Computed values

| Compound | Symmetry | System | Method | Volume [Å³/atom] | measured |
|---|---|---|---|---|---|
| Ir₂Zn₂B | P4/mbm, No. 127 | - | DFT (PBEsol) | 13.2 | Ir2Zn2B (Cmcm): volume = 12.73 Å³/atom (diffraction) |
| Sr4Ni3O10 | Cmce | - | DFT (r2SCAN) | 12.2 | - |
| BeB₁₂H₁₂ | C2/c, No. 15 | - | HSEsol | 11.2 | - |
| Lu₂HgSe₂S₂ | R3̄m, No. 166 | - | r²SCAN+rVV10 | 27.3 | - |
| LiFeVO₄ | P4₃22, No. 95 | - | r²SCAN+U | 10.1 | - |
| YMgAlSiO₆ | Ibca, No. 73 | - | DFT (r2SCAN) | 10.5 | - |
| Sr₂₃SiO₂₄ | Pm, No. 6 | - | DFT (r2SCAN) | 17.2 | - |
| Ba₄Ta₇O₁₅ | P4/mmm, No. 123 | - | DFT (r2SCAN) | 13.5 | - |
| Ni₂₂Ge₇S₄ | Amm2, No. 38 | - | r²SCAN+rVV10 | 12.8 | - |
| Cs2AgInCl6 double perovskite | Fm-3m | - | HSEsol | 28.1 | volume = 28.68 Å³/atom (213 K, diffraction) |
| CaLaAlHfO6 | P21 | - | DFT (r2SCAN) | 11.9 | - |
| Rh₃SbTe₂ | P6₃/mmc, No. 194 | - | r²SCAN+rVV10 | 21.4 | - |
| ordered GeTe₀.₅S₁.₅ | Cmm2, No. 35 | - | r²SCAN+rVV10 | 25.6 | - |
| K2Hg3S4 | Pbcn | - | r²SCAN+rVV10 | 26.1 | - |
| TaW₁₀Mo₃As | P4mm, No. 99 | - | DFT (r2SCAN) | 16.0 | - |
| Al4SiC4 | Pmmn | - | DFT-LDA | 10.9 | Al4SiC4 (P63mc): volume = 11.20 Å³/atom (298 K, diffraction) |
| AlSi₂AsTe₆ | R3, No. 146 | - | DFT (r2SCAN) | 30.7 | - |
| Sc₃Ni₂Ga₉ | Immm, No. 71 | - | DFT (r2SCAN) | 15.9 | - |
| NdTe₃ | P2₁/m, No. 11 | - | r²SCAN+D4 | 34.9 | NdTe3 (Ama2): volume = 30.64 Å³/atom (diffraction) |
| Ge | C2/m, No. 12 | - | r²SCAN+rVV10 | 22.9 | Ge (Fd-3m): volume = 22.64 Å³/atom (298 K, diffraction) |
| Ba₃BiO₅ | Pmn2₁, No. 31 | - | r²SCAN+rVV10 | 18.7 | - |
| Zr₃P₂SeI | R3m, No. 160 | - | r²SCAN+D4 | 22.8 | - |
| KCuHfS₃ | Cmcm, No. 63 | - | DFT (r2SCAN) | 21.3 | - |
| Ti₃C | R3̄m, No. 166 | NSP calculation | DFT (r2SCAN) | 14.3 | - |
| Rh₄Zn₂SnGe | P4/mmm, No. 123 | - | r²SCAN+rVV10 | 14.1 | - |
| Y4Ta12O35S | Pm | - | r²SCANh | 12.4 | - |
| CuZr₄Se₄S₄ | F4̄3m, No. 216 | - | DFT (r2SCAN) | 22.6 | - |
| Mg3Al4As6S8Br2 | P-3m1 | - | r²SCAN+rVV10 | 22.8 | - |
| NiZnAs | P4̄3m, No. 215 | - | DFT (r2SCAN) | 14.4 | - |
| CaRh₃As₂ | C2/m, No. 12 | - | DFT (r2SCAN) | 16.8 | - |
| TlO(OH) | Pnma, No. 62 | - | r²SCAN+rVV10 | 11.6 | - |
| Sc₂Zr₂Al₄C₇ | P3̄m1, No. 164 | - | DFT (r2SCAN) | 12.2 | - |